Simulation summary

* AgTaO3 (C2/m): r2SCAN+rVV10 mass density 8.05 g/cm^3, energy relative to competing phases 25 meV per atom, energy of cohesion 6.23 eV/atom [measured: AgTaO3 (perovskite type): density 9.244 g/cm³ (X-ray cell volume)]
* orthorhombic Ni5RuSc6 (0 1 0) surface (Cmmm): r2SCAN meta-GGA (remark: on (010), S nearest to Ni and Sc, H to Ni) DFT-r2SCAN reaction barrier for H2S dissociation from the adsorbed molecular precursor 0.25 eV
* eta-AuSn4 (Ccce): r2SCAN meta-GGA surface energy γ of the lowest-energy face in its most stable termination 0.39 J m-2, Φ (lowest-energy face, lowest-energy termination) 4.07 eV
* monoclinic KO7V3 (C2/m): r2SCAN meta-GGA (remark: the magnetic order is undecided) magnetic moment 0.18 Bohr magnetons per atom
* hexagonal Cu3GaNb2 (21-30) surface (P63/mmc): r2SCAN meta-GGA γ_surf 2.10 J m-2
* monoclinic AsGe2Hg2P3 (C2), interstitial H (H_i): a hydrogen-like model (on r2SCAN's band mass) (remark: a hydrogen-like estimate) HSE06 donor charge transition level below the conduction band minimum 0.00 eV, distance of the deepest charge transition level from the closer band edge, calculated with HSE06 0.00 eV
* Zr35Ga (P-6m2), no spin: r2SCAN meta-GGA computed VBM–CBM gap 0.00 eV
* orthorhombic Cu3GeS4 (Pmn21): r2SCAN meta-GGA magnetic moment 0.00 Bohr magnetons per atom
* trigonal Mg2N2Zr (P-3m1): r2SCAN+rVV10 ΔE_f -1.25 eV/atom
* AuPSe (Pnma): r2SCAN meta-GGA mass density 7.67 g/cm^3, energy relative to competing phases 122 meV per atom, energy of cohesion 3.13 eV/atom, electronic DOS g(E_F) 0.13 per eV per atom
* tetragonal Hg3Te4Zn (0 0 1) surface (I-42m): r2SCAN+rVV10 depth of the conduction band minimum below the vacuum level in semilocal DFT 4.75 eV, depth of the valence band maximum below the vacuum level in semilocal DFT 4.90 eV
* tetragonal O12RaSr3Ti4 (P4/mmm): r2SCAN meta-GGA volume per atom 12.3 Å^3/atom
* tetragonal BDyFe (P4/nmm): r2SCAN+rVV10 (remark: 4f moments left out; the magnetic order is undecided) maximum local moment m_max 1.78 μB, saturation magnetization 0.41 T, absolute DOS spin polarization at E_F 31 %, FM stabilisation energy against the most favourable competing order 0.0 meV per magnetic atom
* hexagonal C3GaNb4 (P63/mmc), no spin: r2SCAN meta-GGA mass density 7.69 g/cm^3, energy of cohesion 7.09 eV/atom, electronic DOS g(E_F) 0.279 per eV per atom
* V5Se4 (I4/m), no spin: r2SCAN meta-GGA ΔE_f -0.73 eV/atom
* PbSb2O6-type CaO6Sb2 (P-31m): G₀W₀@r2SCAN (with r2SCAN's spin-orbit coupling added) computed smallest direct gap from G0W0 with spin-orbit coupling 5.93 eV, computed offset of the smallest direct gap above the band gap in G0W0 with SOC 0.33 eV
* γ-O7Si2Y2: r2SCAN meta-GGA separation between the STH level and the top of the valence band 2.15 eV, hole self-trapping energy 0.80 eV
* triclinic O28P8VZr3 (P1): r2SCAN meta-GGA (remark: the magnetic order is undecided) magnetic moment 0.03 Bohr magnetons per atom
* WMnPt6 (P4/mmm): r2SCAN meta-GGA mass density 19.27 g/cm^3, energy relative to competing phases 11 meV per atom, energy of cohesion 6.06 eV/atom, electronic DOS g(E_F) 0.51 per eV per atom
* triclinic CoFeS8Ti4 (P-1): r2SCAN meta-GGA maximum local moment m_max 3.02 μB, saturation magnetization 0.17 T, absolute DOS spin polarization at E_F 58 %, FM stabilisation energy against the most favourable competing order 12 meV per magnetic atom
* orthorhombic Mg4STe3 (Pmm2), As-on-Te substitution (AsTe): the study of a defect (r2SCAN+rVV10, against HSE06's band edges, with one trapped carrier's self-interaction removed) formation energy of the defect with the Fermi level at mid-gap, under growth conditions that favour it 0.72 eV, defect formation energy at mid-gap on the lowest-energy site under the most favorable growth conditions 0.72 eV
* hexagonal Mg15Si (10-10) surface (P-6m2): r2SCAN meta-GGA γ_surf 0.67 J m-2
* hexagonal BaOSZn (P63mc): HSE06 hybrid DFT computed VBM–CBM gap 3.62 eV [measured: BaOSZn (Cmcm): optical gap 3.9 eV (give or take 0.3, at an unstated temperature, by diffuse-reflectance spectroscopy)]
* BeSnAsP (Cc), (221) surface: r2SCAN+rVV10 γ_surf 1.08 J m-2
* orthorhombic CaNb3O6 (Immm): HSE06 hybrid DFT ΔE_f -2.73 eV/atom
* orthorhombic Mo4VW4 (Fmmm): r2SCAN meta-GGA ΔE_f -0.06 eV/atom
* W2C (Pbcn), interstitial S: r2SCAN meta-GGA interstitial sulfur binding energy -4.17 eV, excess volume of the cell with one added S atom over the pristine cell 13.7 Å³, net cell magnetic moment change ΔM for one added S atom 0.00 μB
* orthorhombic Ba6GaZn2 (Fmmm): r2SCAN+rVV10 magnetic moment 0.00 Bohr magnetons per atom
* triclinic SScSe (P-1): r2SCAN meta-GGA mass density 4.02 g/cm^3, energy relative to competing phases 67 meV per atom, energy of cohesion 4.87 eV/atom
* triclinic GeSi7Ti4 (P-1): r2SCAN meta-GGA elastic shear modulus 110 GPa, tensile modulus 259 GPa
* Fe5Ni2 (I4/mmm), (107) surface: r2SCAN meta-GGA γ_surf 2.40 J m-2
* tetragonal Al2CaPt2 (P4/nmm): r2SCAN meta-GGA volume per atom 18.4 Å^3/atom